formula; symmetry; theory; result; observed
Na3AgPd2Te4; Pmn21; r²SCAN+rVV10, harmonic; "lowest optical phonon at Γ (negative if imaginary) by r2SCAN 21 cm⁻¹; highest phonon at Γ without the LO shift by r2SCAN 203 cm⁻¹; lowest phonon among the waves that double the cell (negative if imaginary) by r2SCAN 13 cm⁻¹; most imaginary phonon (negative, or 0 if there is none) by r2SCAN 0 cm⁻¹; top of the phonon spectrum by r2SCAN 208 cm⁻¹; mean phonon frequency by r2SCAN 114 cm⁻¹"; -
Ga₂GeP₄Zn; No. 82; r²SCAN, harmonic; "lowest optical phonon at Γ (negative if imaginary) by r2SCAN 106 cm⁻¹; highest phonon at Γ without the LO shift by r2SCAN 393 cm⁻¹; lowest phonon among the waves that double the cell (negative if imaginary) by r2SCAN 80 cm⁻¹; most imaginary phonon (negative, or 0 if there is none) by r2SCAN 0 cm⁻¹; top of the phonon spectrum by r2SCAN 402 cm⁻¹; mean phonon frequency by r2SCAN 248 cm⁻¹"; -
O₂₄Sb₇Y₉; No. 160; r²SCAN, harmonic; "lowest optical phonon at Γ (negative if imaginary) by r2SCAN 70 cm⁻¹; highest phonon at Γ without the LO shift by r2SCAN 688 cm⁻¹; lowest phonon among the waves that double the cell (negative if imaginary) by r2SCAN 42 cm⁻¹; most imaginary phonon (negative, or 0 if there is none) by r2SCAN 0 cm⁻¹; top of the phonon spectrum by r2SCAN 695 cm⁻¹; mean phonon frequency by r2SCAN 313 cm⁻¹"; -
B₄C₃Ta₂TiW₂; No. 187; r²SCAN, harmonic; "lowest optical phonon at Γ (negative if imaginary) by r2SCAN 93 cm⁻¹; highest phonon at Γ without the LO shift by r2SCAN 938 cm⁻¹; lowest phonon among the waves that double the cell (negative if imaginary) by r2SCAN 49 cm⁻¹; most imaginary phonon (negative, or 0 if there is none) by r2SCAN 0 cm⁻¹; top of the phonon spectrum by r2SCAN 953 cm⁻¹; mean phonon frequency by r2SCAN 475 cm⁻¹"; -
magnesium metasilicate; No. 155; r²SCAN, harmonic; "lowest optical phonon at Γ (negative if imaginary) by r2SCAN 231 cm⁻¹; highest phonon at Γ without the LO shift by r2SCAN 842 cm⁻¹; lowest phonon among the waves that double the cell (negative if imaginary) by r2SCAN 186 cm⁻¹; most imaginary phonon (negative, or 0 if there is none) by r2SCAN 0 cm⁻¹; top of the phonon spectrum by r2SCAN 916 cm⁻¹; mean phonon frequency by r2SCAN 500 cm⁻¹"; MgSiO3 (R-3): highest zone-centre phonon = 802 cm⁻¹ (powder, 293 K, Raman spectroscopy)
scandium trifluoride; No. 182; r²SCAN, harmonic; "lowest optical phonon at Γ (negative if imaginary) by r2SCAN 110 cm⁻¹; highest phonon at Γ without the LO shift by r2SCAN 596 cm⁻¹; lowest phonon among the waves that double the cell (negative if imaginary) by r2SCAN 51 cm⁻¹; most imaginary phonon (negative, or 0 if there is none) by r2SCAN 0 cm⁻¹; top of the phonon spectrum by r2SCAN 672 cm⁻¹; mean phonon frequency by r2SCAN 290 cm⁻¹"; ScF3 (Pm-3m): highest zone-centre phonon = 520 cm⁻¹ (powder, infrared absorption band)
Ag₂S₄SiZn; No. 1; r²SCAN, harmonic; "lowest optical phonon at Γ (negative if imaginary) by r2SCAN 33 cm⁻¹; highest phonon at Γ without the LO shift by r2SCAN 522 cm⁻¹; lowest phonon among the waves that double the cell (negative if imaginary) by r2SCAN 29 cm⁻¹; most imaginary phonon (negative, or 0 if there is none) by r2SCAN 0 cm⁻¹; top of the phonon spectrum by r2SCAN 532 cm⁻¹; mean phonon frequency by r2SCAN 216 cm⁻¹"; -
spinel Dy₂MgS₄; -; r²SCAN, harmonic; "lowest optical phonon at Γ (negative if imaginary) by r2SCAN 48 cm⁻¹; highest phonon at Γ without the LO shift by r2SCAN 336 cm⁻¹; lowest phonon among the waves that double the cell (negative if imaginary) by r2SCAN 42 cm⁻¹; most imaginary phonon (negative, or 0 if there is none) by r2SCAN 0 cm⁻¹; top of the phonon spectrum by r2SCAN 361 cm⁻¹; mean phonon frequency by r2SCAN 197 cm⁻¹"; -
AlBiO₃; No. 19; r²SCAN, harmonic; "lowest optical phonon at Γ (negative if imaginary) by r2SCAN 34 cm⁻¹; highest phonon at Γ without the LO shift by r2SCAN 831 cm⁻¹; lowest phonon among the waves that double the cell (negative if imaginary) by r2SCAN -13 cm⁻¹; most imaginary phonon (negative, or 0 if there is none) by r2SCAN -13 cm⁻¹; top of the phonon spectrum by r2SCAN 867 cm⁻¹"; -
B28C3; P1; r²SCAN, harmonic; "lowest optical phonon at Γ (negative if imaginary) by r2SCAN 267 cm⁻¹; highest phonon at Γ without the LO shift by r2SCAN 1596 cm⁻¹; lowest phonon among the waves that double the cell (negative if imaginary) by r2SCAN 186 cm⁻¹; most imaginary phonon (negative, or 0 if there is none) by r2SCAN 0 cm⁻¹; top of the phonon spectrum by r2SCAN 1609 cm⁻¹; mean phonon frequency by r2SCAN 718 cm⁻¹"; -
LiLuO₆ScTa; No. 6; r²SCAN, harmonic; "lowest optical phonon at Γ (negative if imaginary) by r2SCAN 84 cm⁻¹; highest phonon at Γ without the LO shift by r2SCAN 786 cm⁻¹; lowest phonon among the waves that double the cell (negative if imaginary) by r2SCAN 47 cm⁻¹; most imaginary phonon (negative, or 0 if there is none) by r2SCAN 0 cm⁻¹; top of the phonon spectrum by r2SCAN 798 cm⁻¹; mean phonon frequency by r2SCAN 364 cm⁻¹"; -
IrOsTi₃; No. 99; r²SCAN, harmonic; "lowest optical phonon at Γ (negative if imaginary) by r2SCAN 65 cm⁻¹; highest phonon at Γ without the LO shift by r2SCAN 378 cm⁻¹; lowest phonon among the waves that double the cell (negative if imaginary) by r2SCAN 32 cm⁻¹; most imaginary phonon (negative, or 0 if there is none) by r2SCAN 0 cm⁻¹; top of the phonon spectrum by r2SCAN 380 cm⁻¹; mean phonon frequency by r2SCAN 212 cm⁻¹"; -
disilicon dinitride oxide; No. 36; r²SCAN, harmonic; "lowest optical phonon at Γ (negative if imaginary) by r2SCAN 185 cm⁻¹; highest phonon at Γ without the LO shift by r2SCAN 1081 cm⁻¹; lowest phonon among the waves that double the cell (negative if imaginary) by r2SCAN 87 cm⁻¹; most imaginary phonon (negative, or 0 if there is none) by r2SCAN 0 cm⁻¹; top of the phonon spectrum by r2SCAN 1228 cm⁻¹; mean phonon frequency by r2SCAN 609 cm⁻¹"; -
molybdenum dinitride; No. 187; r²SCAN, harmonic; "lowest optical phonon at Γ (negative if imaginary) by r2SCAN 573 cm⁻¹; highest phonon at Γ without the LO shift by r2SCAN 1084 cm⁻¹; lowest phonon among the waves that double the cell (negative if imaginary) by r2SCAN 158 cm⁻¹; most imaginary phonon (negative, or 0 if there is none) by r2SCAN 0 cm⁻¹; top of the phonon spectrum by r2SCAN 1084 cm⁻¹; mean phonon frequency by r2SCAN 543 cm⁻¹"; -
B₄CoV; No. 166; r²SCAN, harmonic; "lowest optical phonon at Γ (negative if imaginary) by r2SCAN 140 cm⁻¹; highest phonon at Γ without the LO shift by r2SCAN 907 cm⁻¹; lowest phonon among the waves that double the cell (negative if imaginary) by r2SCAN -94 cm⁻¹; most imaginary phonon (negative, or 0 if there is none) by r2SCAN -94 cm⁻¹; top of the phonon spectrum by r2SCAN 954 cm⁻¹"; -
rock salt zinc(II) oxide; No. 225; r²SCAN, harmonic; "lowest optical phonon at Γ (negative if imaginary) by r2SCAN 240 cm⁻¹; highest phonon at Γ without the LO shift by r2SCAN 240 cm⁻¹; lowest phonon among the waves that double the cell (negative if imaginary) by r2SCAN 134 cm⁻¹; most imaginary phonon (negative, or 0 if there is none) by r2SCAN 0 cm⁻¹; top of the phonon spectrum by r2SCAN 544 cm⁻¹; mean phonon frequency by r2SCAN 269 cm⁻¹"; ZnO (P63mc): highest zone-centre phonon = 552 cm⁻¹ (the silent B1 mode, at 10 K, by inelastic neutron scattering, on a single crystal)
CoNa₂NiO₄; No. 74; r²SCAN, harmonic; "lowest optical phonon at Γ (negative if imaginary) by r2SCAN -117 cm⁻¹; highest phonon at Γ without the LO shift by r2SCAN 613 cm⁻¹; lowest phonon among the waves that double the cell (negative if imaginary) by r2SCAN -97 cm⁻¹; most imaginary phonon (negative, or 0 if there is none) by r2SCAN -117 cm⁻¹; top of the phonon spectrum by r2SCAN 615 cm⁻¹"; -
Fe₂Pa; No. 227; r²SCAN, harmonic; "lowest optical phonon at Γ (negative if imaginary) by r2SCAN 95 cm⁻¹; highest phonon at Γ without the LO shift by r2SCAN 297 cm⁻¹; lowest phonon among the waves that double the cell (negative if imaginary) by r2SCAN 50 cm⁻¹; most imaginary phonon (negative, or 0 if there is none) by r2SCAN 0 cm⁻¹; top of the phonon spectrum by r2SCAN 297 cm⁻¹; mean phonon frequency by r2SCAN 146 cm⁻¹"; -
lanthanum trifluoride; No. 223; r²SCAN, harmonic; "lowest optical phonon at Γ (negative if imaginary) by r2SCAN 132 cm⁻¹; highest phonon at Γ without the LO shift by r2SCAN 538 cm⁻¹; lowest phonon among the waves that double the cell (negative if imaginary) by r2SCAN 71 cm⁻¹; most imaginary phonon (negative, or 0 if there is none) by r2SCAN 0 cm⁻¹; top of the phonon spectrum by r2SCAN 538 cm⁻¹; mean phonon frequency by r2SCAN 231 cm⁻¹"; -
sulphur; No. 85; r²SCAN+rVV10, harmonic; "lowest optical phonon at Γ (negative if imaginary) by r2SCAN 17 cm⁻¹; highest phonon at Γ without the LO shift by r2SCAN 485 cm⁻¹; lowest phonon among the waves that double the cell (negative if imaginary) by r2SCAN 24 cm⁻¹; most imaginary phonon (negative, or 0 if there is none) by r2SCAN 0 cm⁻¹; top of the phonon spectrum by r2SCAN 485 cm⁻¹; mean phonon frequency by r2SCAN 238 cm⁻¹"; S (orthorhombic (rhombic), Fddd): highest zone-centre phonon = 477 cm⁻¹ (100 K, Raman-active Ag internal mode, Raman scattering)
SrTa2H6; Cc; r²SCAN, harmonic; "lowest optical phonon at Γ (negative if imaginary) by r2SCAN 40 cm⁻¹; highest phonon at Γ without the LO shift by r2SCAN 1805 cm⁻¹; lowest phonon among the waves that double the cell (negative if imaginary) by r2SCAN -154 cm⁻¹; most imaginary phonon (negative, or 0 if there is none) by r2SCAN -154 cm⁻¹; top of the phonon spectrum by r2SCAN 1805 cm⁻¹"; -
ZnAl2Se4; Fd-3m; r²SCAN, harmonic; "lowest optical phonon at Γ (negative if imaginary) by r2SCAN 92 cm⁻¹; highest phonon at Γ without the LO shift by r2SCAN 385 cm⁻¹; lowest phonon among the waves that double the cell (negative if imaginary) by r2SCAN 54 cm⁻¹; most imaginary phonon (negative, or 0 if there is none) by r2SCAN 0 cm⁻¹; top of the phonon spectrum by r2SCAN 387 cm⁻¹; mean phonon frequency by r2SCAN 187 cm⁻¹"; -
Mg₂N₃Nb; No. 15; r²SCAN, harmonic; "lowest optical phonon at Γ (negative if imaginary) by r2SCAN 132 cm⁻¹; highest phonon at Γ without the LO shift by r2SCAN 795 cm⁻¹; lowest phonon among the waves that double the cell (negative if imaginary) by r2SCAN 92 cm⁻¹; most imaginary phonon (negative, or 0 if there is none) by r2SCAN 0 cm⁻¹; top of the phonon spectrum by r2SCAN 845 cm⁻¹; mean phonon frequency by r2SCAN 411 cm⁻¹"; -
CoNi₃O₄; No. 139; harmonic phonons (r²SCAN, with PBEsol+U's Born charges); "lowest optical phonon at Γ (negative if imaginary) by r2SCAN 167 cm⁻¹; highest phonon at Γ without the LO shift by r2SCAN 456 cm⁻¹; lowest phonon among the waves that double the cell (negative if imaginary) by r2SCAN 118 cm⁻¹; most imaginary phonon (negative, or 0 if there is none) by r2SCAN 0 cm⁻¹; top of the phonon spectrum by r2SCAN 572 cm⁻¹; mean phonon frequency by r2SCAN 307 cm⁻¹"; -